Computed values

PBE0@PBE predicts that the zirconium platinum germanide ZrPtGe (No. 216) (-2% biaxial strain in the (111) plane) has a calculated smallest direct gap of 2.961 eV.

HSE06@PBE predicts that B1 barium telluride (+2% biaxial strain in the (110) plane) has a calculated smallest direct gap of 2.527 eV.

HSE06 predicts that ScAlAs2 (P-4m2) has a calculated smallest direct gap of 2.148 eV.

GW (G₀W₀@LDA) predicts that rock-salt calcium sulfide (No. 225) (+1.6% biaxial strain in the (111) plane, other dimensions held) has a calculated smallest direct gap of 5.026 eV. When unstrained CaS (Fm-3m) is measured, the smallest direct gap is 5.3 eV.

HSE06 gives tetragonal PbTiO3 (P4mm) (-1% biaxial strain in the (001) plane) a calculated smallest direct gap of 3.958 eV.

PBEsol gives GaAl3N4 (I-42m) a calculated smallest direct gap of 3.294 eV. Experimentally, GaAl3N4 (alloy, P63mc) has a band gap of 5.2 eV (film, doped, 295 K, photoluminescence).

GW (G₀W₀@PBE) gives tetragonal rutile tin dioxide (-3% biaxial strain in the (001) plane, other dimensions held) a calculated smallest direct gap of 3.179 eV. Experiment gives SnO2 (P42/mnm) a band gap of 3.6 eV (n-type).

GW (G₀W₀@PBE) predicts that AlAsB2P2 (No. 119) (+1.5% uniaxial strain along [001], other dimensions held) has a calculated smallest direct gap of 1.505 eV.